| Crystal | Symmetry | System | measured | Method | Remark | Result |
|---|---|---|---|---|---|---|
| Ni₂AuZn | I4/mmm, #139 | -0.75% (001) biaxial strain | - | r2SCAN-L | - | cell volume per atom 13.1 Å³ per atom |
| C4H8N3O4As | P1 | at 2 GPa | - | LDA | - | calculated band gap Eg 3.30 eV |
| HfZrTiSe₆ | Cm, #8 | +2% strain applied along the [100] axis | - | HSE06+D3 | - | calculated band gap Eg 0.75 eV |
| CSe₂ | Pa3̄, #205 | 2 GPa | - | rVV10 | - | electron effective mass m* 1.41 m_e |
| SbCr2AlO6 | R3 | - | - | HSEsol | - | cell volume per atom 10.2 Å³ per atom |
| NbVReMoB₄ | Amm2, #38 | +1% (100) biaxial strain | - | PBEsol | - | cell volume per atom 10.1 Å³ per atom |
| Ca2TaPt4Si3 | P-4m2 | - | - | optB88-vdW | - | DOS within ~0.2 eV of EF 0.690 states/eV per atom |
| LiBaCa3B3N6 | R-3m | - | - | PET-MAD-S 1.6 (machine-learned potential) | - | min. optical phonon freq. at Γ (imag. as negative) 81.70 cm^-1 |
| YSi₂ | P6/mmm, #191 | - | YSi2 (phase not stated): band gap = 0 eV (metallic, no gap) | r2SCAN | - | calculated band gap Eg 0.00 eV |
| Pt₃AuZn₄ | P4/mmm, #123 | - | - | r2SCAN | - | DOS within ~0.2 eV of EF 0.228 states/eV per atom |
| Ga₃Al₅As₈ | Cm, #8 | Cm configuration, 50% heteroatomic pairs | - | LDA | - | calculated Eg (direct) 0.919 eV |
| YSb2 | P4/nmm | - | - | r2SCAN | - | DOS within ~0.4 eV of EF 0.551 states/eV per atom; elastic stiffness coefficient c11 106.6 GPa; elastic stiffness coefficient c12 58.70 GPa; elastic stiffness coefficient c13 35.72 GPa; elastic stiffness coefficient c33 112.3 GPa; elastic stiffness coefficient c44 -10.80 GPa |
| CuAgAl₂S₃Te | Cm, #8 | - | - | HSE06 | - | heat of formation -0.76 eV per atom |
| Sr₄Au₃Sb | I4/mmm, #139 | +1% (001) biaxial strain | - | HSE12s+SOC | - | DOS within ~0.2 eV of EF 0.434 states/eV per atom; ΔE vs. the undeformed cell 1.631 meV atom⁻¹; average in-plane normal stress (+ tensile, − compressive) 0.804 GPa |
| Pb2BiTaO6 | P4/mmm | - | - | WC | doubtful: it includes the strain energy of another functional's geometry | heat of formation -1.52 eV per atom |
| SrHfO₃ | Cmcm, #63 | - | SrHfO3 (Pnma): band gap = 6.1 eV (film, spectroscopic ellipsometry) | M08-SO | - | calculated Eg (direct) 8.446 eV |